According to GFN1-xTB (tight binding), NiSi [P63/mmc] has a volume of 14 Å³/atom. In the lab, NiSi (Pnma) shows a volume of 12.15 Å³/atom (diffraction).
According to r²SCAN, monoclinic Mo7WN8 [Cm] ((010) in-plane biaxial strain of -3%) has a lattice constant a of 9.742 Å, a lattice constant b of 5.915 Å, a lattice constant c of 5.465 Å, a density of 10.20 g/cm³, a mean distance to the nearest neighbour of 2.128 Å and a shortest distance from Mo to its first shell of neighbours of 2.114 Å.